Simulation summary

KFe3Ti3NbO12 in R3 by r²SCAN+U (remark: without LO-TO splitting) -> highest zone-center phonon frequency 787 cm-1
Bi2Ti3O9 in Cc by r²SCANh (remark: without LO-TO splitting) -> highest zone-center phonon frequency 947 cm-1
tetragonal perovskite RbTaO3 by r2SCAN meta-GGA (remark: without LO-TO splitting) -> highest zone-center phonon frequency 563 cm-1
NaBaCdGaS4 in I-4 by r2SCAN meta-GGA (remark: without LO-TO splitting) -> highest zone-center phonon frequency 348 cm-1
SnGe7Te8 in R3m by r²SCAN+rVV10 (remark: without LO-TO splitting) -> highest zone-center phonon frequency 181 cm-1
rock-salt PbTe in Fm-3m by r²SCAN+rVV10 (remark: without LO-TO splitting) -> highest zone-center phonon frequency 32 cm-1; vs measured: highest zone-centre phonon 31.69 cm⁻¹ (300 K, zone-centre TO phonon)
LiYMgWN4 in P21/c by r2SCAN meta-GGA (remark: without LO-TO splitting) -> highest zone-center phonon frequency 902 cm-1
LiHoMgWN4 in Pc by r2SCAN meta-GGA (remark: without LO-TO splitting) -> highest zone-center phonon frequency 892 cm-1